MnFeCd (Pnma) was studied in r2SCAN meta-GGA, where its density of electronic states g(E) within roughly 0.4 eV on either side of the Fermi level equals 0.573 states/eV per atom, its near-E$_F$ spin polarization equals -47.51 %, its isotropic shear modulus μ (Hill approximation) equals 38.22 GPa, its Hill-averaged Young's modulus equals 101.2 GPa, its largest local magnetic moment (spin contribution) equals 3.922 μ_B and its Poisson's ratio from the Hill-averaged bulk and shear moduli equals 0.324.
Within optPBE-vdW, C$_{18}$H$_{19}$I$_2$FeN$_6$O$_3$S$_2$ (Cc) is found to have a largest local magnetic moment (spin contribution) of 0.857 μ_B.
Within MACE-MPA-0 (machine-learned potential), calcium silicon nitride (CaSiN$_2$) (I-42d) is found to have a mean atomic volume of 12.2 Å³ per atom. In the lab, CaSiN2 (Pbca) shows a volume of 12.11 Å³/atom (150 K, diffraction).
BeO (P42/mnm) (+3% biaxial strain in the (100) plane) was studied in DFT-LDA, where its calculated bandgap energy equals 6.78 eV. When unstrained BeO (P63mc) is measured, the band gap is 10.6 eV.
CS$_{14}$ (R-3m) (under an applied pressure of 0.5 GPa) was studied in HSE06+D3, where its average electron effective mass equals 0.60 m₀.
Within DFT (PBEsol), Fe7Al2 (P-3m1) is found to have an a-axis length of 4.009 angstrom, a lattice parameter c of 7.331 angstrom, a crystal density of 7.241 g/cc, a mean nearest-neighbour (NN) spacing of 2.393 angstrom and a longest Fe–neighbour distance in the first coordination sphere of 2.844 angstrom.
Within HSE06 hybrid DFT, cobalt nickel phosphide (CoNiP) (P4/nmm) (under biaxial strain of +3% in the (100) plane, other dimensions fixed) is found to have a calculated bandgap energy of 0.00 eV.
C$_{18}$H$_{18}$Br$_2$N$_2$O$_2$ (P-1) was studied in sX-LDA, where its calculated bandgap energy equals 4.05 eV.
La$_2$Pd$_2$Au$_3$ intermetallic (C2/m) ((010) plane strained biaxially by +1.5%) was studied in DFT (PBEsol), where its density of electronic states g(E) within roughly 0.2 eV on either side of the Fermi level equals 0.445 states/eV per atom, its strain energy equals 2.786 meV atom⁻¹ and its mean in-plane stress (negative in compression) equals 1.409 GPa.
Within r2SCAN meta-GGA, Ba$_2$SnBi$_2$ intermetallic (Cmc2$_1$) is found to have a calculated bandgap energy of 0.17 eV.
Within MN12-SX, MgTaCo$_2$ intermetallic (Fm-3m) is found to have a total magnetic moment per atom of 0.25 μB per atom.
rhodium palladium arsenide (RhPdAs) (P4/nmm) (+0.8% axial strain in the [100] direction) was studied in PET-OMat-S (machine-learned potential), where its mean atomic volume equals 15.9 Å³ per atom.
AgFe$_2$SbTe$_4$ (Aem2) ((001) plane strained biaxially by +1.2%) was studied in HSE06 hybrid DFT, where its largest local magnetic moment (spin contribution) equals 3.356 μ_B.
Within r2SCAN+D3(BJ), C4H5N2O3P (P21/c) is found to have a smallest first-neighbour distance of nitrogen of 1.328 angstrom and a longest N–neighbour distance in the first coordination sphere of 1.499 angstrom.
Within MS0, Cr$_2$Te$_2$BrI (Pmm2) (alternating spin-up and spin-down (110) planes) (remark: doubtful: it includes the strain energy of another functional's geometry) is found to have a total energy with respect to the ferromagnetically initialized calculation of 33.57 meV per Cr atom.
silver zinc gallium sulfide (AgZn$_2$GaS$_4$) (Ama2) was studied in r2SCAN meta-GGA, where its average electron effective mass equals 0.18 m₀.
Ir2NbGe2 (I4/mmm) was studied in vdW-DF2, where its mean atomic volume equals 17.9 Å³ per atom.
Within TPSS, indium gallium aluminum antimonide (In$_5$GaAl$_2$Sb$_8$) (Cm) (remark: doubtful: it includes the strain energy of another functional's geometry) is found to have a heat of formation of 0.02 eV per atom.
ZrPtS4 (P2/m) (+2% biaxial strain in the (100) plane) was studied in r2SCAN+D3(BJ), where its average electron effective mass equals 0.47 m₀.
ordered Si$_{0.5}$Sn$_{0.5}$ (P6$_3$mc) was studied in DFT-LDA, where its Debye temperature from elastic constants equals 327.0 K.
Within HSE06 hybrid DFT, W$_5$Co intermetallic (Cmmm) (-2.25% uniaxial deformation along [100], cell otherwise fixed) is found to have a density of electronic states g(E) within roughly 0.2 eV on either side of the Fermi level of 0.373 states/eV per atom, a near-E$_F$ spin polarization of 15.88 % and a largest local magnetic moment (spin contribution) of 2.056 μ_B.
Sn$_5$S$_2$Se$_2$Te (R3m) ((10-10) plane strained biaxially by +0.8%) was studied in GAM, where its strain energy equals 0.331 meV atom⁻¹ and its mean in-plane stress (negative in compression) equals 0.192 GPa.
Within HSE06 hybrid DFT, Sr2CoH5 (I4mm) (on the lattice of Sr2IrH5) is found to have a calculated E$_g$^dir of 1.080 eV.
gadolinium zirconate (Gd$_2$Zr$_2$O$_7$) (C2/m) was studied in SevenNet-0+D3(BJ) (machine-learned potential), where its lowest zone-center optical phonon frequency (negative if imaginary) equals 50.38 1/cm.
C4Cl4S3 (P-1) (+1.5% biaxial strain in the (001) plane, other dimensions held) was studied in PBE0, where its calculated bandgap energy equals 3.96 eV.
CuNiAgIn intermetallic (Pmm2) was studied in SevenNet-0 (machine-learned potential) (remark: without LO-TO splitting), where its highest-frequency Γ mode without LO–TO splitting equals 202 1/cm.
Within r2SCAN meta-GGA, PuB$_2$C (R-3m) ((10-10) plane strained biaxially by +1.5%) is found to have a density of electronic states g(E) within roughly 0.4 eV on either side of the Fermi level of 0.626 states/eV per atom, a near-E$_F$ spin polarization of 65.97 % and a largest local magnetic moment (spin contribution) of 4.394 μ_B.
tantalum tungsten selenide (Ta$_4$WSe$_{10}$) (R3m) was studied in rVV10, where its mean atomic volume equals 22.5 Å³ per atom.
Within DFT (PBEsol), Ti3Ru2Ga3 (P-62m) is found to have a calculated bandgap energy of 0.00 eV.
Within rMS-RPBEl, Ni3RhPt2 (P3m1) is found to have a density of electronic states g(E) within roughly 0.2 eV on either side of the Fermi level of 1.242 states/eV per atom, a near-E$_F$ spin polarization of -33.83 % and a largest local magnetic moment (spin contribution) of 0.899 μ_B.
MoWN2 (P-6m2) (at 10 GPa) was studied in DFT (PBEsol), where its mean atomic volume equals 9.8 Å³ per atom.
Ba$_4$PI$_5$ (Immm) was studied in DFT (PBEsol) (remark: doubtful), where its average electron effective mass equals 0.48 m₀.